crystal; space group; case; theory; remark; result; lab value
Ti₁₅PtO₃₂; Fmmm; v_O⁰, μ_O at the O-rich limit; r2SCAN meta-GGA; -; ΔEf 2.72 eV; -
Al₄Ir₂Mn; R3̄m; -; r2SCAN meta-GGA; -; V/N 14.9 Å^3/atom; -
Na₃BO₃; R3̄c; -; r2SCAN meta-GGA; -; net magnetization 0.00 Bohr magnetons per atom; -
MgBe₂P₂O₈; P2₁/c; -; r²SCAN+U, scaled to measurement; -; photoluminescence (PL) emission energy of divalent manganese from r2SCAN with a Hubbard U correction 1.59 eV; -
InGa2AlO6; P21/m; -; HSE06 hybrid DFT; -; calculated bandgap 4.23 eV; -
Hf₈ZnCd₃Ca₄O₂₄; Pm; -; r2SCAN meta-GGA; -; "shear modulus 88 GPa; Young's modulus 225 GPa"; -
WTaCsO₅F₂(001) slab; Cm; -; r²SCAN+rVV10; -; surface energy γ 0.23 J m⁻²; -
FeRh2Cu; Fm-3m; neutral Fe vacancy, Fe-rich; r2SCAN meta-GGA; -; ΔEf 2.57 eV; -
Ag₄PbHgZn₄As₆O₂₄(100) slab; C2; -; r2SCAN meta-GGA; -; E_vac − EF 7.29 eV; -
Os₅Gd₂NaSi₅; P4/nmm; -; r2SCAN meta-GGA; the magnetic order is undecided; net magnetization 0.29 Bohr magnetons per atom; -
monoclinic Ga₂S₃; -; -; r2SCAN meta-GGA; -; formation energy from the elements -0.81 eV per atom; formation enthalpy = -516 kJ/mol (298 K, thermochemical tables)
NdAsSe; P2₁/m; -; r²SCAN+rVV10; -; formation energy from the elements -1.72 eV per atom; -
Bi₂SnIn₃Cu₃; P3m1; -; r2SCAN meta-GGA; -; formation energy from the elements 0.03 eV per atom; -
MnCo4Ni5; Cmmm; -; r2SCAN meta-GGA; -; "ρ 8.90 g/cm³; cohesive energy 4.61 eV per atom; D(EF) 0.63 per eV per atom"; -
AlAgTe₂; I4̄2d; -; HSE06 hybrid DFT; -; calculated smallest direct band-gap energy Eg,dir 2.12 eV; band gap = 2.35 eV (chalcopyrite)
HfIrZn; Cmcm; (130) surface; r2SCAN meta-GGA; -; E_vac − EF 4.04 eV; -